compound	space group	case	observed	functional	remark	result
monoclinic NaOH	P21/m	(010) surface, 6.7 Å film	-	DFT-LDA	-	ionization potential 4.4 eV
marcasite iron(II) disulfide	Pnnm	-	volume 13.61 Å³/atom (diffraction)	SevenNet-l3i5 (machine-learned potential)	-	average volume per atom 14 Å³/atom
BiSbSeTe2	P2/m	ultrathin sheet, 3 monolayers	-	PBE+D3(BJ)	-	energy of cleavage 0.4 J m⁻²
SrAs2O6	P-31m	-	-	MACE-MPA-0 (machine-learned potential)	-	average volume per atom 13 Å³/atom
hessite (silver(I) telluride)	-	(010)-oriented surface, 6.8 Å thick	-	DFT (PBE)	-	ionization potential 4.8 eV
Ti3GeAs4O2	P1	-	-	MACE-MPA-0 (machine-learned potential)	doubtful	θD^el 174.3 K
zirconium titanium silicide (ZrTiSi2)	P21/m	Al_Si defect (next to 2 Si, 3 Ti and 4 Zr), with 12.5% aluminum	-	DFT (PBEsol)	-	density of electronic states g(E) within roughly 0.4 eV on either side of the Fermi level 0.408 states/eV per atom
intermetallic TaW3Mo2	Cm	-	-	optB88-vdW	doubtful: it includes the strain energy of another functional's geometry	E_f -0.1 eV per atom
scandium aluminum nitride (Sc4Al3N7)	R-3m	-	-	PET-OMat-S (machine-learned potential)	-	E_f -1.6 eV per atom
yttrium indium nitride (Y3InN4)	Pm-3m	-	-	DFT (PBEsol)	-	average volume per atom 14 Å³/atom
LiAlW2O8	P2	-	-	DFT (PBE)	-	computed electronic band gap 3.1 eV
PtTe	R-3m	neutral Pt interstitial, 28-atom cell, Te-rich	-	r2SCAN meta-GGA	doubtful: it includes the strain energy of another functional's geometry	ΔEf 1.6 eV
Bi2Te2Se	-	ultrathin sheet	-	DFT (PBE)	-	lattice parameter a 4.334 Å; mean NN distance 3.076 Å; thickness excluding van der Waals radii 7.282 Å; mean bond length at the Se site for 6-fold coordination 3.126 Å
SiGe	R3m	V_Si⁰ defect (next to 1 Ge and 3 Si), in-plane biaxial strain of +2.4%, (0001) orientation (pseudocubic {111}), 32-atom simulation cell, Si-rich growth conditions	-	DFT-LDA	-	ΔEf 3.0 eV
indium gallium antimonide (In2GaSb3)	P3m1	(11-20)-oriented surface, 6.8 Å thick	-	RPBE+D3	-	ionization potential 4.3 eV
intermetallic RhAl3	Pm-3m	(111)-oriented surface, 4.4 Å thick	-	DFT (PBEsol)	-	surface energy 1.0 J m⁻²
In3AlAs4	Cm	-	-	HSE06+D3(BJ)	-	computed electronic band gap 0.6 eV
KTl2Li3I3Br3	Cm	-	-	HSEsol	-	computed electronic band gap 3.2 eV
Li4Cl3Br	C2/m	-	-	DFT (PBEsol)	-	average volume per atom 17 Å³/atom
WSi3C4	P3m1	-	-	WC	-	density of electronic states g(E) within roughly 0.2 eV on either side of the Fermi level 0.229 states/eV per atom
wurtzite cadmium telluride	-	V_Cd⁰ defect, simulation box of 36 atoms	-	DFT (PBE)	-	mean outward relaxation of the nearest neighbours around the defect -0.199 Å; greatest distance moved by any host atom 0.241 Å
titanium cobalt silicide (TiCoSi)	Pnma	(001)-oriented surface, 3.4 Å thick	-	r2SCAN meta-GGA	doubtful: it includes the strain energy of another functional's geometry	surface energy 2.6 J m⁻²
w-BN	P63mc	(11-20) surface, 5.1 Å film	BN (hexagonal (layered), P63/mmc): smallest direct gap 6.42 eV (film, 300 K, photocurrent excitation spectroscopy)	HSE06@PBE	-	computed Eg^dir 5.430 eV
intermetallic MoPt2	Immm	-	-	DFT (PBEsol)	-	computed electronic band gap 0.0 eV
SnCs2BrI5	I4mm	-	SnCs2BrI5 (alloy, Fm-3m): band gap 1.38 eV (film, optical absorption edge)	DFT (PBEsol)	-	computed widest band gap in the vicinity of the Fermi level 1.951 eV; computed highest occupied to lowest unoccupied eigenvalue gap 0.000 eV
cobalt platinum silicide (CoPtSi2)	Pmc21	(010)-oriented surface, 17.7 Å thick	-	DFT-LDA	-	density of electronic states g(E) within roughly 0.2 eV on either side of the Fermi level 0.303 states/eV per atom
cubic SrF2	Fm-3m	(111) surface, 16.9 Å film	-	DFT (PBE)	-	E_vac − E_CBM 1.4 eV
Y3Sb2P	Immm	-	-	r2SCAN+rVV10	-	density of electronic states g(E) within roughly 0.4 eV on either side of the Fermi level 0.138 states/eV per atom
vanadium tantalum niobium carbide (VTaNbC3)	P3m1	-	-	r2SCAN meta-GGA	-	lattice parameter a 3.106 Å; c 7.530 Å
SnSi2O6	C2	Bi_Sn defect, 1 in every 4 substituted	-	DFT (PBEsol)	-	net magnetic moment of the simulation cell (spin only) 0.999 Bohr magnetons; largest on-site spin moment 0.165 Bohr magnetons
monoclinic Cu2GeS3	Cc	(010) surface, 5.6 Å film	-	HSEsol	-	E_vac − E_CBM 5.2 eV
tantalum niobium vanadium nitride (TaNbVN3)	P-6	-	-	DFT (PBE)	doubtful	density of electronic states g(E) within roughly 0.4 eV on either side of the Fermi level 0.216 states/eV per atom